Computed values

[PBEsol] indium monosulfide (InS) [Fm-3m, No. 225], same cell size and shape as InSe: calculated bandgap energy = 0.00 eV; vs observed: unstrained InS (orthorhombic, Pnnm): band gap 2.07 eV (4.2 K)
[PBE] HgZn3SeTe3 [P3m1], at 3 GPa (remark: doubtful: the gap is so narrow that the bands may be crossed or inverted): calculated bandgap energy = 0.02 eV
[PBE+SOC] tin monoselenide (SnSe) [Fm-3m, No. 225], same cell size and shape as GeSe: calculated bandgap energy = 0.00 eV; vs observed: unstrained SnSe (orthorhombic GeS type, Pnma): band gap 0.9 eV
[PBE] Al3P2As [Imm2, No. 44]: calculated bandgap energy = 1.50 eV
[PW91] ordered Al1.5Ga0.5O3 [R3, No. 146]: calculated bandgap energy = 4.60 eV; vs observed: Al1.5Ga0.5O3 (alloy, R-3c): band gap 7.88 eV (film, XPS energy-loss onset)
[HSE06] β-HgS [F-43m], on the lattice of CdS: calculated bandgap energy = 0.49 eV; vs observed: HgS (F-43m): optical gap 0.54 eV (film, absorption edge from transmission and reflection)
[LDA] rock-salt lead(II) sulfide, +3.6% [111] uniaxial strain, lateral dimensions fixed: calculated bandgap energy = 0.27 eV; vs observed: unstrained PbS (NaCl type, Fm-3m): band gap 0.42 eV (300 K, direct)
[HSE06@PBE] BaH2 [Pnma]: calculated bandgap energy = 3.66 eV
[PBEsol] ordered In0.5GaAl0.5Se3 [R3, No. 146], under biaxial strain of +0.8% in the (0001) plane: calculated bandgap energy = 0.00 eV
[LDA] ordered Hf0.5Zr0.25Ti0.25N [Cm, No. 8], under biaxial strain of -3% in the (001) plane: calculated bandgap energy = 0.00 eV
[LDA+U] CrTeO6 [P4mm]: calculated bandgap energy = 0.00 eV
[PBE] ScFeLa2O6 [P4/mmm, No. 123], at p = 10 GPa: calculated bandgap energy = 0.00 eV
[LDA] SnHfSr2O6 [P4/m, No. 83]: calculated bandgap energy = 3.53 eV
[HSE06@PBE] Sb2SSeTe, free-standing 2D crystal, both in-plane lattice constants changed by +3%: calculated bandgap energy = 1.07 eV
[PBE] Co3Pt2Fe3 [P-4m2, No. 115], under biaxial strain of +1% in the (001) plane: calculated bandgap energy = 0.00 eV
[HSE06@PBE] BiSbTe3 [Pmc2_1, No. 26], under biaxial strain of +1.6% in the (001) plane: calculated bandgap energy = 0.75 eV